[SevenNet-0 (machine-learned potential)] Pb4SnSe4Te [R3m]: formation enthalpy = -0.5 eV per atom
[DFT (PBE)] InAl3N4 [P3m1], neutral indium monovacancy, supercell of 32 atoms (remark: doubtful: the moment doesn't fit the electron count, so bands are partly filled on this k-mesh): total spin moment per cell = 2.067 μB, maximum local spin moment = 0.369 μB
[DFT (PBEsol)] (11-20)-oriented MgAu2PbSn2 surface [R3m], t_film = 9.2 Å: E_surf = 0.7 J/m²
[DFT (r2SCAN)] (110)-oriented zinc blende aluminum phosphide surface, t_film = 11.6 Å: ionization potential = 6.0 eV
[optB88-vdW] (100)-oriented Sc5InN6 surface [C2/m], t_film = 9.6 Å: ionization potential = 3.8 eV
[DFT (PBE)] (110)-oriented B2 IrGa surface, t_film = 4.3 Å: E_surf = 1.5 J/m²
[DFT (PBE)] (010)-oriented RuAs4 surface [P2_1/c], t_film = 10.2 Å: ionization potential = 4.8 eV
[DFT (PBE)] Cd2SeSO8 [Pm], neutral oxygen monovacancy (site 2 of 6), supercell size: 24 atoms, reference: pure elements: formation energy E_f = 0.9 eV
[RPBE] PtCu3Al8 [C222], neutral aluminum on the copper site (site 2 of 3), supercell size: 36 atoms, reference: pure elements (remark: doubtful: it includes the strain energy of another functional's geometry): formation energy E_f = 0.8 eV
[DFT (PBEsol)] BST50 [Fm-3m]: mean atomic volume = 12 Å3/atom
[vdW-DF-cx] WTaSe3Te [P3m1] (remark: doubtful): electronic DOS in a window of about ±0.4 eV centered on the Fermi energy = 0.452 states/eV per atom
[PBE+D3(BJ)] β-gallium(II) sulfide [P6_3/mmc], 2D form, 4-layer slab: theoretical E_gap = 1.7 eV; vs measured: GaS (2H hexagonal, P63/mmc): band gap 2.7 eV (few layers, 5 layers, spectroscopic imaging ellipsometry)
[MEAM (force field)] (10-10)-oriented NiPt surface [R-3m], t_film = 3.8 Å: E_surf = 1.8 J/m²
[DFT (PBE)] sodium orthovanadate [I-42m], neutral vanadium monovacancy, supercell of 32 atoms: total spin moment per cell = 1 μB, maximum local spin moment = 0.261 μB
[DFT (PBEsol)] (110)-oriented Fe4Ni surface [I4/m], t_film = 13.3 Å: mean NN distance = 2.409 Å, height difference between the highest and lowest nuclei in the film = 12.24 Å, shortest interatomic distance = 2.386 Å
[PBE+D3(BJ)] (100)-oriented Cs3BrI2 surface [Cmmm], t_film = 9.4 Å: theoretical min. direct gap = 3.579 eV